First-principles data

compound; space group; system; theory; remark; result; experimental value
NaMn2N2; I4/mmm; -; r2SCAN; -; cell volume per atom 13.6 Å³/atom; -
B20 CoSi; -; -; r2SCAN; -; E_f -0.48 eV per atom; formation enthalpy -100.8 kJ/mol (298 K)
MnIn4Cr3O14; R-3; -; r2SCAN+U; -; calculated lowest direct bandgap 0.75 eV; -
YNi2B2C; I4/mmm; -; r2SCAN; -; −ΔE for reaction with Mg(s) 0.02 eV per atom; -
TlSrIO6; P-6c2; temperature: 300; PET-OMAD, anharmonic (SCPH), static frequency at 300 K (on a structure that the potential relaxed and DFT didn't); -; static SCPH frequency of the lowest zone-center optical mode at 300 K using an MLIP 39 cm⁻¹; -
KNaAl2S4; P21; -; r2SCAN+rVV10; -; cell volume per atom 23.0 Å³/atom; -
Cs2MnI4; P21/m; -; r2SCAN; -; calculated lowest direct bandgap 3.36 eV; -
CePa2O7; R-3m; -; r2SCAN+U; -; E_f -3.90 eV per atom; -
Mn2Ni3RuGa2; R3m; -; r2SCAN; -; E_f -0.36 eV per atom; -
Cs2PbO3; Cmc21; -; PBE; -; calculated energy gap 1.45 eV; -
HBr3; P-1; -; r2SCAN+rVV10; -; cell volume per atom 26.5 Å³/atom; -
NaLuMnSc2F12; P1; -; r2SCAN; the magnetic order is undecided; "largest atomic magnetic moment 4.37 μB; magnetisation μ_0M 0.30 T; FM stabilisation energy against the most favourable competing order 0.0 meV per magnetic atom"; -
NdPd6Pb; P4/mmm; -; r2SCAN; -; E_f -0.56 eV per atom; -
Zr5Sb3P; P63/mcm; -; r2SCAN; -; "modulus of elasticity in shear 60 GPa; Young's modulus 154 GPa"; -
SrCa3FeO5; P2/m; -; r2SCAN+U; -; E_f -2.82 eV per atom; -
K2NiF6; Fm-3m; -; r2SCAN+U; -; E_f -2.42 eV per atom; formation enthalpy -1963 kJ/mol (at 298 K, by solution calorimetry)
CaFeO3; Pnma; double counting: following, kelvin: 600; PBEsol+DMFT at 600 K; -; relative spectral weight of the magnetic ions at the poorer edge of that gap 13 %; -
AgAuCl2; P4122; -; HSE06; -; calculated lowest direct bandgap 2.65 eV; -
Rb2WNCl5; I4/mmm; -; r2SCAN+rVV10; -; E_f -1.59 eV per atom; -
ScUO4; R-3m; -; r2SCAN; -; "largest atomic magnetic moment 0.82 μB; magnetisation μ_0M 0.00 T"; -
La4N2Se3; C2/c; -; HSE06 under pressure (with r2SCAN's cells and pressures); -; HSE06 minimum direct gap deformation potential dE_g^dir/d ln V 1.12 eV; -
Gd4SbSe3; I4/mmm; -; r2SCAN+rVV10; -; E_f -1.88 eV per atom; -
Gd2OsIr3; R-3m; -; r2SCAN; -; "largest atomic magnetic moment 7.12 μB; magnetisation μ_0M 1.42 T; abs(P(E_F)) 13 %"; -
LaTeBr; Pnma; -; r2SCAN+D4; -; cell volume per atom 30.4 Å³/atom; -
Li4MgSeO6; C2; -; r2SCANh; -; calculated energy gap 4.55 eV; -
Ag2SnTe2; P2/c; -; r2SCAN+rVV10; -; E_f -0.14 eV per atom; -
Tl2S; R-3m; -; r2SCAN+rVV10; -; "modulus of elasticity in shear 9 GPa; Young's modulus 24 GPa"; -
CdZn2V6O12; I41/a; -; r2SCAN+U; -; cell volume per atom 11.0 Å³/atom; -
Mg5CdBi4; R3m; -; r2SCAN; -; "volumetric mass density 6.12 g/cc; atomization energy per atom 2.12 eV per atom; N(E_F) 0.091 per eV per atom"; -
LiBe2(BO3)F2; P1; -; PBE; -; E_f -2.77 eV per atom; -
Bi2SnTe4; R-3m; -; HSE06 with spin-orbit coupling; -; SOC-induced band gap narrowing (HSE06) 0.83 eV; -
Na2FeO3; C2/c; -; r2SCAN+U; -; volumetric mass density 3.35 g/cc; -